Computed values

hybrid DFT (HSE06) predicts that Na$_{2}$O$_{3}$Te (space group P$\bar{3}$) has a computed E$_{g}$ of 4.57 eV.

optB86b-vdW gives TaW7 (space group P4/mmm) a mean atomic volume of 16.1 Å³ per atom.

DFT (PBEsol) gives AlB$_{6}$V$_{2}$ (space group P6/mmm) a mass density of 4.57 g/cc, an energy relative to competing phases of 37 meV/atom and an electronic density of states at the Fermi level N(E$_{F}$) of 0.32 per eV per atom.

In the lab, HoK3O7Si2 (P63/mcm) shows a volume of 15.40 Å³/atom (diffraction). PBE0 gives HoK$_{3}$O$_{7}$Si$_{2}$ (space group P6$_{3}$/mcm) a mean atomic volume of 15.4 Å³ per atom.

DFT (r2SCAN) predicts that Ru$_{2}$Si$_{2}$Th (space group I4/mmm) has a heat of formation of -0.99 eV/atom.

r2SCAN+rVV10, for the best-conducting or the mean polarisation gives C$_{2}$GaV$_{5}$ (space group Immm) (remark: above a zero of ε1 at 1.09 eV that is too damped to count) a lowest plasmon energy ħω_p (highest-conductivity or averaged polarization) of 22.08 eV.

DFT (r2SCAN) predicts that BaOs4Sb12 (space group Im-3) has a mean atomic volume of 24.5 Å³ per atom.

HSE06+D3 gives AsSe$_{2}$ (space group C2) a lattice thermal conductivity along the a axis at 300 K from the Boltzmann transport equation with HSE06 of 2.21 W/(m K), a κ$_{L}$ along b at 300 K (BTE, HSE06) of 2.22 W/(m K), a κ$_{L}$,c (300 K, BTE, HSE06) of 1.06 W/(m K), a four-phonon scattering fraction for heat-carrying phonons at 300 K (BTE, HSE06) of 12.8 %, a κ$_{L}$ along the highest-κ$_{L}$ direction (BTE, HSE06, 300 K) of 2.22 W/(m K) and a phonon mean free path at 50% cumulative lattice thermal conductivity at 300 K (BTE, HSE06) of 13.3 nm.

Boltzmann equation in r2SCAN+rVV10 predicts that Cu2HgSiSe3S (space group Cm) has an off-diagonal share of the phonon thermal conductivity at 300 K (r2SCAN including dispersion interactions) of 8.44 %, a max/min LTC anisotropy at 300 K (DFT-r2SCAN + BTE) of 1.47, a minimum over directions of the lattice thermal conductivity κ$_{l}$ at 300 K from r2SCAN Boltzmann transport of 0.96 W/(m K), a mean phonon Γ/ω (r2SCAN+vdW, 300 K) of 4.0 % and an average lattice thermal conductivity at 300 K from the Boltzmann transport equation with r2SCAN of 1.24 W/(m K).

r2SCAN, from the optical spectrum gives Sb$_{2}$Ta (space group C2/m) an intraband plasma frequency of 1.53 eV.

a fit to the RPA's screening (on r2SCAN's bands) gives GeO$_{4}$Ti (space group I4$_{1}$md) a range-separation parameter of 1.47 Å⁻¹.

hybrid DFT (HSE06) gives Mg3AsN (space group I4/mcm) a magnetization M of 0.00 Bohr magnetons per atom.